Simulation summary

Fe5Al4Si [P4/mmm], +1.5% biaxial strain in the (110) plane
functional: PBEsol
volume per atom: 11.5 Å3/atom

ordered In0.25Ga0.5Al0.25Sb [P-42m]
functional: PBEsol
volume per atom: 30.1 Å3/atom

ordered MgSe0.25Te0.75 [R3m]
functional: PET-OMat-S (machine-learned potential)
volume per atom: 32.6 Å3/atom

ZnCuIr2 [C2/m]
functional: PET-OMat-S (machine-learned potential)
volume per atom: 13.9 Å3/atom

dolomite (MgCaC2O6), +1% uniaxial strain along [0001]
functional: r²SCAN
volume per atom: 10.7 Å3/atom
experimental value: unstrained MgCaC2O6 (R-3): volume 10.72 Å³/atom (diffraction)

TeO3 [R-3c], at 4 GPa
functional: r²SCAN
volume per atom: 11.1 Å3/atom
experimental value: TeO3 (R-3c) at ambient pressure: volume 11.35 Å³/atom (diffraction)

ZnAg3La4 [P4/mmm], at 8 GPa
functional: rev-vdW-DF2
volume per atom: 23.9 Å3/atom

AlZn2Sr2 [Immm]
functional: r²SCAN
volume per atom: 26.5 Å3/atom

GaSc2N3 [P3m1]
functional: HISS
volume per atom: 13.3 Å3/atom

V2Ta2CN [P3m1]
functional: r²SCAN
volume per atom: 12.2 Å3/atom

Sn2BaTl2Te4 [C2/m]
functional: HSE06
volume per atom: 37.2 Å3/atom

Pb3Sn2S2Se3 [R3m]
functional: SevenNet-0 (machine-learned potential)
volume per atom: 28.0 Å3/atom